DFT results

Crystal	Symmetry	System	measured	Theory	Calculated smallest direct gap [eV]
ordered AlTe$_{0.5}$Se$_{0.5}$	-	two-dimensional (2D) nanosheet	-	HSE06@PBE	2.688
cubic CsRbTiCl$_6$	F$\bar{4}$3m	lattice parameters set to CsRbZrCl$_6$ values	-	DFT-HSE06	3.635
GaB7N8	Imm2	-	-	B3LYP	3.546
Ba2BiNbO6	Pmm2	-	Ba2BiNbO6 (double perovskite, R-3): smallest direct gap 3.24 eV (film, UV-vis transmission and reflection)	HSE06@PBE	3.365
Cd3Be3S5Se	P3m1	+2% uniaxial strain along [0001]	-	HSE06@PBE	2.374
tetragonal ordered Cd$_{0.5}$Zn$_{0.5}$S	P$\bar{4}$m2	-	-	DFT-HSE06	2.787
CuCl	F-43m	on the lattice of CuBr	unstrained CuCl (F-43m): band gap 3.4 eV	GW (G0W0 from PBEsol)	1.220
rhombohedral ordered SnS$_{1.75}$Se$_{0.25}$	R3m	-	-	DFT-HSE06	1.742
CsCaI2Br	Pmmm	-2% biaxial strain in the (001) plane	-	RPBE	4.019
triclinic Sr$_2$CrN$_3$	P$\bar{1}$	at p = 6 GPa	-	DFT-r2SCAN	0.982
trigonal Sc$_2$Ge$_2$Te$_5$	P$\bar{3}$m1	biaxially strained by -1.6% in the (10$\bar{1}$0) plane	-	DFT (LDA)	0.618
B3Sb2As	Imm2	-1.5% biaxial strain in the (001) plane	-	HSE06+D3(BJ)	1.931